DFT results

Calculations on BaSrGa₂Ge₂ in P6₃/mmc with r²SCAN yield a V/N of 26.3 Å^3/atom.
When Ag2Hg7P8Br6 (C2/m) is measured, the volume is 24.31 Å³/atom (173 K, diffraction). Calculations on Ag2Hg7P8Br6 in C2/m with r²SCAN yield a V/N of 24.8 Å^3/atom.
Calculations on CaZn₃Sn₄O₁₂ in Im-3 with r²SCAN yield a V/N of 11.5 Å^3/atom.
With r²SCAN, we obtain for KEu₂MoO₆ in C2/m a V/N of 15.0 Å^3/atom.
Calculations on NH₄Te₂·NH₃ in P1 with r2SCAN+rVV10 yield a V/N of 13.5 Å^3/atom.
With r2SCAN+U, we obtain for CsRbNpF₆ in P-31c a V/N of 24.9 Å^3/atom.
With r²SCAN, we obtain for Pd7Cu4Au in P-3m1 a V/N of 14.2 Å^3/atom.
With r²SCAN, we obtain for Cs₂BaPuO₆ in Fm-3m a V/N of 19.7 Å^3/atom.
When La3Ni2O7 (Cmcm) is measured, the volume is 12.56 Å³/atom (diffraction). Calculations on La3Ni2O7 in I4/mmm with r2SCAN+U yield a V/N of 12.5 Å^3/atom.
With r2SCAN+rVV10, we obtain for K2AsBr5 in I4mm a V/N of 33.5 Å^3/atom.
Calculations on Au6Zn5Sn in P2/m with r²SCAN yield a V/N of 16.7 Å^3/atom.
Calculations on MgTaRuIr in F-43m with r²SCAN yield a V/N of 15.1 Å^3/atom.
Calculations on Na₂AgAcCl₆ in R3 with r2SCAN+rVV10 yield a V/N of 26.8 Å^3/atom.
Calculations on Ti₂MnCo₅B₂ in P4/mbm with r²SCAN yield a V/N of 10.5 Å^3/atom.
Calculations on YScTe₂ in R3m with r2SCAN+rVV10 yield a V/N of 27.1 Å^3/atom.
Calculations on BaY₄Si₃O₁₃ in P6₃ with r²SCAN yield a V/N of 12.8 Å^3/atom.